triclinic ZnLiI7 in P1 by r²SCAN, of the electrons alone, at long wavelengths -> birefringence 1.004
O4-lithium cobalt dioxide, NSP calculation by r²SCAN+U -> ρ_calc 4.89 g/cc; vs observed: LiCoO2 (layered rhombohedral, R-3m): density = 5.05 g/cm³
rhombohedral Na3SeO3F in R3m by r²SCAN -> ρ_calc 3.39 g/cc, atomisation energy per atom 3.82 eV per atom
SrNi2Be3Al6 in P6/mmm by GGA-PBE -> volume 15 Å^3/atom
tetragonal PdK2H4 in I4/mmm by r²SCAN+rVV10 -> computed energy band gap 3.0 eV
tetragonal Os2ThGe2 in P4/nmm by r²SCAN -> ρ_calc 13.64 g/cc, energy relative to the most stable decomposition products 93 meV per atom, atomisation energy per atom 6.40 eV per atom, total density of states (TDOS) at EF 0.66 per eV per atom
orthorhombic Cu2Ag2BaS3 in Cmcm by r²SCAN -> total magnetic moment per atom 0.0 μ_B/atom
hexagonal BiPd2Sb in P-6m2 by r²SCAN -> volume 22 Å^3/atom
monoclinic Zn14As2S17 in Cm by r²SCAN+rVV10 -> volume 20 Å^3/atom
trigonal ScCuSe2 in P3m1 by HSE06 -> computed energy band gap 1.6 eV
V2O5 in Pmna by r²SCAN+rVV10 -> pressure derivative of the average refractive index (dn/dP) 37.34 10⁻³ per GPa, largest stress-optical coefficient 26.13 per TPa, maximum acousto-optic figure of merit M2 for longitudinal waves 130.6 10⁻¹⁵ s³/kg, maximum Brillouin figure of merit n⁷p²/(ρv) 2447 10⁻⁹ m² s/kg
tetragonal Bi2SrO4 in I4/mmm by a calculation of effective masses (r²SCAN on HSE06's structure, without spin-orbit coupling) -> r2SCAN-calculated average mh* 1.20 m₀, DOS effective mass of electrons mde 0.46 m₀, effective electron mass mn* in the direction of lowest mass 0.26 m₀, largest principal value of the conduction-band effective mass tensor 1.60 m₀, energy of the next band above the CBM at the same k-point, relative to the CBM 2.99 eV, hole DOS mass 2.49 m₀
rhombohedral Zr2HfN4 in R-3m by r²SCAN+rVV10 -> ρ_calc 8.15 g/cc, energy relative to the most stable decomposition products 69 meV per atom, atomisation energy per atom 7.24 eV per atom
orthorhombic SbSBr (antimony sulfide bromide) in Pnma by HSE06 -> computed lowest direct bandgap 2.58 eV; vs observed: band gap = 2.2 eV
triclinic RbH2PO3 (rubidium dihydrogen phosphite) in P1 by HSE06 -> total magnetic moment per atom 0.0 μ_B/atom
orthorhombic PbI2 (plumbous iodide) in Pnma by HSE06 -> computed lowest direct bandgap 3.17 eV; vs observed: PbI2 (P-3m1): band gap = 2.32 eV (298 K, direct)